Computed values

## 4H-SiC (P63mc)
DFT-PBEsol results
hole effective mass (harmonic mean over directions): 0.613 m0
lab value: hole mass = 1 m_e (4H, density-of-states)

## B2NP (Cmm2), at 1.5 GPa
GFN1-xTB (tight binding) results
lowest optical-branch frequency at the BZ center (negative for an imaginary mode): -170.8 cm^-1

## tantalum monocarbide (TaC) (P-62m, hexagonal)
DFT-r2SCAN results
electronic density of states near the Fermi level (within about 0.2 eV): 0.540 states/eV per atom

## ordered Si0.5Ge0.125Sn0.375 (Cm, monoclinic), +1% uniaxial strain along [100]
DFT-r2SCAN results
maximum first-shell bond length around silicon: 2.599 angstrom
strain averaged over the two transverse directions: -0.221 %

## TaSiC2 (P6_3mc, hexagonal)
DFT-r2SCAN results
electronic density of states near the Fermi level (within about 0.2 eV): 0.342 states/eV per atom

## GeSiO4 (Cmmm), at 8 GPa
DFT-PBE results
cell parameter a: 6.050 angstrom
length of lattice vector b: 6.117 angstrom
c-axis length: 2.785 angstrom
calculated density: 5.307 g/cm3
average nearest-neighbor distance ⟨d_NN⟩: 1.805 angstrom
shortest Si nearest-neighbour distance: 1.791 angstrom

## La-Zn compound LaZn2 (P6/mmm, hexagonal), +2.25% shear strain between [1-100] and [0001]
PET-OMat-S (machine-learned potential) results
remark: without LO-TO splitting
highest-frequency Γ mode without LO–TO splitting: 160 cm^-1

## gold monobromide (AuBr), freestanding sheet
DFT-PBEsol results
remark: doubtful
cell parameter a: 5.796 angstrom
average nearest-neighbor distance ⟨d_NN⟩: 2.489 angstrom
shortest Br nearest-neighbour distance: 2.489 angstrom
maximum first-shell bond length around bromine: 2.489 angstrom

## Mg3MnAl9Si5 (magnesium manganese aluminum silicide) (P-62m, hexagonal)
DFT-PBE results
theoretical E_CBM − E_VBM over the mesh k-points only (may exceed the true E_g, taken as 0 if below 0.1 eV): 0.00 eV

## manganese(II) telluride (MnTe) (P6_3/mmc, hexagonal)
DFT-r2SCAN results
bulk modulus B_0: 53 GPa
lab value: MnTe (F-43m): bulk modulus = 37 GPa (film, from Brillouin-scattering elastic constants)

## MnFe3 (C2/m)
DFT-PBE results
electronic density of states near the Fermi level (within about 0.4 eV): 1.158 states/eV per atom
maximum atom-resolved spin moment: 1.869 Bohr magnetons

## Sr2FeNiO6 (strontium iron nickel oxide) (P4/mmm, tetragonal)
DFT-PBE results
volume per atom: 11 Å3/atom